Calculated properties

| Compound | observed | Theory | V/N [Å³/atom] |
|---|---|---|---|
| strontiofluorite (strontium fluoride) | volume = 15.54 Å³/atom (diffraction) | LDA | 15.2 |